First-principles data

Task: estimate the GGA-PBE result for YSc2In2N5 (space group Cm) (-3% biaxial strain in the (001) plane, other dimensions held).
Answer: electron effective mass 0.44 electron masses

Experimentally, TaN (P63/mmc) has a volume of 9.89 Å³/atom (diffraction).
Task: estimate the r2SCAN meta-GGA result for tantalum nitride (TaN) (space group No. 194).
Answer: volume 11 Å³ per atom

Task: estimate the GGA-PBEsol result for ordered Hf₀.₅Ti₀.₅SnO₄ (space group No. 12).
Answer: static dielectric constant 28

In experiments on unstrained AgSbS2 (C2/c), the volume is 23.17 Å³/atom (diffraction).
Q: What does PET-OMat-S (machine-learned potential) give for silver antimony sulfide (AgSbS₂) (space group No. 47) (+1.6% biaxial strain parallel to (001))?
A: The volume is 26 Å³ per atom.

Task: estimate the LDA (VWN) result for L11 CuNi.
Answer: density of states within about 0.2 eV of the Fermi level 0.842 states/eV per atom and mean Fermi velocity 3.541 10⁵ m/s

When CuSbS2 (Pnma) at ambient pressure is measured, the volume is 20.69 Å³/atom (diffraction).
Task: estimate the SevenNet-0 (machine-learned potential) result for CuSbS2 (space group R3m) (at 2 GPa).
Answer: volume 22 Å³ per atom

Q: What does r2SCAN+rVV10 give for CoFeB₂ (space group No. 11)?
A: The volume is 8 Å³ per atom.

Task: estimate the optB88-vdW result for AlNbTiC (space group No. 187) (-0.5% biaxial strain parallel to (0001)).
Answer: volume 14 Å³ per atom